Simulation summary

SevenNet-0 (machine-learned potential) run on BaCoO2 (Cmme), +0.75% biaxial strain in the (010) plane finished: cell volume per atom = 16 Å3/atom [observed: unstrained BaCoO2 (P3121): volume = 16.62 Å³/atom (diffraction)]
GGA-PBEsol run on Ge₃Sn₆C (R3m) finished: cell volume per atom = 27 Å3/atom
HSE run on V₄C₂GaSn (P-6m2) finished: cell volume per atom = 12 Å3/atom
GGA-PBEsol run on Cd5Mg3Se6Te2 (R3m) finished: cell volume per atom = 29 Å3/atom
r²SCAN run on TiCoPtAl (Pmma), +1.5% [010] uniaxial strain finished: cell volume per atom = 14 Å3/atom
MACE-MPA-0 (machine-learned potential) run on In₃Sb₂As (I-4m2) finished: cell volume per atom = 34 Å3/atom
PET-MAD-S 1.6 (machine-learned potential) run on perovskite potassium zinc fluoride (Pm-3m) finished: cell volume per atom = 13 Å3/atom [observed: volume = 13.29 Å³/atom (diffraction)]
GGA-PBEsol run on MgLa4Ag2Zn (R-3m), +1% uniaxial strain along [0001] finished: cell volume per atom = 27 Å3/atom
rev-vdW-DF2 run on SnF2O3S2 (P3121) finished: cell volume per atom = 16 Å3/atom
GGA-PBEsol run on PbSnZnSe₃ (I4mm) finished: cell volume per atom = 25 Å3/atom
LDA run on silver cyanide (AgCN) (R3m), -0.5% equibiaxial strain in (11-20) (remark: doubtful: it relaxed to a cell whose proportions differ from the given one's by over 8%) finished: cell volume per atom = 16 Å3/atom
PET-OMat-S (machine-learned potential) run on Hg3Cd2S5 (R-3m) finished: cell volume per atom = 21 Å3/atom
r²SCAN+D3(BJ)-ATM run on C₅H₅I₃Zr (P2₁/m), external pressure of 1.5 GPa finished: cell volume per atom = 17 Å3/atom
PBEsol+D3(BJ) run on Rb2Ga2As2O (C2/m) finished: cell volume per atom = 23 Å3/atom
PET-OMat-S (machine-learned potential) run on Li2HgSiSSe3 (Cm), Cm order with 50% unlike pairs finished: cell volume per atom = 24 Å3/atom
r²SCAN run on Ti₄W₅ (I4/mmm) finished: cell volume per atom = 16 Å3/atom